DFT results

Experimentally, BaZrN2 (P4/nmm) at ambient pressure has a band gap of 1.97 eV (polycrystal, optical absorption edge). At the DD-PBE0 level, BaZrN2 (P4/nmm) (at p = 12 GPa) shows a calculated E_g of 1.87 eV. According to r2SCAN, LiCrBr4 (I-4) has a magnetic moment of 0.00 Bohr magnetons per atom. According to PBEsol, Sc3Si2 (P4/mbm) has an intrinsic resistivity at 300 K of 58.7 μΩ·cm. At the PBEsol+DMFT level, Ti3Au2Pb (P4/mmm) shows a calculated E_g of 0.00 eV. According to PBEsol, LaPdPb2Si (I4mm) (constrained to the LaPdGe2Si lattice) has a near-Fermi-level density of states (DOS, window half-width ≈ 0.2 eV) of 0.250 states/eV per atom. At the r2SCAN level, In2AsN (P4/mmm) shows a near-Fermi-level density of states (DOS, window half-width ≈ 0.4 eV) of 0.411 states/eV per atom and a highest Γ-point phonon frequency of the simulation cell of 262.0 cm-1. At the WC level, RbHgAlF6 (P312) (remark: doubtful: it includes the strain energy of another functional's geometry) shows a ΔH_f of -2.69 eV/atom. According to PBEsol, SrPdZnGa (R3m) (remark: without LO-TO splitting) has a highest optical phonon frequency at Γ of 217 cm-1. At the r²SCAN+rVV10 level, KCu3O2 (P2) shows a V/N of 15.3 Å³/atom. At the HSE06 level, Y3In2Al (P4/mmm) shows a ΔH_f of -0.55 eV/atom. At the PET-OMat-S+D3(BJ) (machine-learned potential) level, Mg2Cd3S3Te2 (R3m) (remark: without LO-TO splitting) shows a highest optical phonon frequency at Γ of 370 cm-1. At the PBEsol level, MoAl (P4/nmm) shows a θ_D from the mean sound velocity of 527.3 K. According to PBEsol, AcInSe2 (P21/m) has a bulk modulus B of 55 GPa. According to r2SCAN, Ra2AsI (R-3m) (-3% [11-20] uniaxial strain) has a lowest q = 0 optical phonon frequency ν_opt (minus sign if imaginary) of 49.19 cm-1, an orientationally averaged electronic relative permittivity ε_r,∞ of 5.343 and a mean long-wavelength refractive index of 2.312. At the HSE06 level, CdZn6S7 (R3m) shows a V/N of 20.7 Å³/atom. According to r2SCAN, HfAlB4 (P6/mmm) (superlattice with a 1 + 1 repeat) has a near-Fermi-level density of states (DOS, window half-width ≈ 0.4 eV) of 0.179 states/eV per atom, an intraband plasma frequency ω_p (isotropic average) of 5.700 eV, an in-plane Drude plasma frequency of 5.630 eV, a Drude plasma frequency for light polarized along c of 5.838 eV, a bulk resistivity × MFP, directional mean of 12.38 10⁻¹⁶ Ω m² and a basal-plane resistivity scaling figure of merit (ρ_0λ) of 12.13 10⁻¹⁶ Ω m². At the r2SCAN level, ScHfRuNi (F-43m) shows an intrinsic resistivity at 300 K of 11.2 μΩ·cm. At the AM05 level, CuAu2Ag6Sn3 (C2/m) shows a calculated E_g of 0.00 eV. According to SevenNet-l3i5 (machine-learned potential), PdAuAg (I4mm) has a ΔH_f of -0.06 eV/atom. According to PBEsol, ZnHgSSe (Cc) has a v_t (polycrystal) of 1.833 km/s and a θ_D from the mean sound velocity of 213.7 K. According to evGW0@r²SCAN, AgInGa4Te2S2Se4 (P2) has a calculated E_g of 1.52 eV. At the HSE06 level, BaCoAsO6 (P312) (constrained to the BaRhAsO6 lattice) shows a magnetic moment of 0.22 Bohr magnetons per atom. According to PBEsol, InBiS2 (P2/c) has a ΔH_f of -0.44 eV/atom. According to BEEF-vdW, Mg6Ga3Si2Ge (C2) (biaxial ε_∥ = -1.6%, (001) plane) has a V/N of 19.4 Å³/atom.